First-principles data

When CoFe4SiB2 [I4/mcm] is calculated with r2SCAN, the V/N is 9.7 Å³ per atom.
When Ni7Ta [I4/mmm] is calculated with r2SCAN, the computed band gap is 0.00 eV.
We ran r2SCAN, with independent particles on Ga4Au4K [P42/nmc] and found that its extinction coefficient k of the film at 248 nm is 1.79 and its 248 nm refractive index (RI) of the film is 1.15.
When Ni2B [I4/mcm] is calculated with r2SCAN, the V/N is 8.5 Å³ per atom. Measurements on Ni2B (I4/mcm) find a volume of 8.82 Å³/atom (diffraction).
We ran r2SCAN on SrSiN2 [P21/c] and found that its lattice contribution to the thermal conductivity at room temperature, maximized over direction (Boltzmann equation, r2SCAN functional) is 5.41 W m-1 K-1.
When the V3Nb2Si4(100) surface [P21/c] is calculated with r2SCAN, the work function is 4.75 eV.
When BiInSr [Pnma] is calculated with r2SCAN, the visible light transmission (VLT) at 10 nm film thickness is 23 %, the −ε′/ε″ (633 nm) is 0.00, the optical reflectivity at a wavelength of 633 nm is 46 %, the polarization-dependent reflectance difference (633 nm) is 21 points, the mean imaginary relative permittivity ε″ due to interband transitions in the 800–2500 nm range is 10.8 and the average C_abs/V of a small sphere in water (λ = 700–1350 nm) is 4.15 μm² per μm³.
We ran r2SCAN on the (11-2) surface of LaSe2 [P21/c] and found that its γ_surf is 0.59 J/m^2.
We ran r2SCAN on RuInO4 [P2/c] and found that its maximum magnetic moment on an individual atom is 1.40 Bohr magnetons, its Js is 0.00 T and its energetic preference for ferromagnetism over the lowest-lying alternative ordering is -82 meV per magnetic atom.
We ran r2SCAN+rVV10, with independent particles on Ti4BaSe8 [R-3m] and found that its extinction coefficient k of the film at 365 nm is 0.91 and its 365 nm refractive index (RI) of the film is 3.03.
We ran r2SCAN on Co2Fe8Ge [C2/m] and found that its computed band gap is 0.00 eV.
When KSr2BiO5 [Immm] is calculated with HSE06, the computed smallest direct band-gap energy Eg,dir is 2.88 eV.
We ran r2SCAN+U on CuV2O6 [P-1] and found that its tensile modulus is 74 GPa.
When MgLi2GeTe4 [I-4] is calculated with r2SCAN+rVV10, the computed band gap is 1.40 eV.
We ran r2SCAN on Co2TiGe [F-43m] and found that its theoretical density is 7.64 g/cc, its energy above the convex hull of competing phases is 321 meV atom⁻¹, its cohesive energy Ec is 4.67 eV/atom and its density of states at the Fermi level is 0.40 per eV per atom.
We ran r2SCAN+rVV10 on gamma-Er2Si2O7 (remark: 4f moments left out) and found that its net magnetic moment μ is 0.00 μB/atom.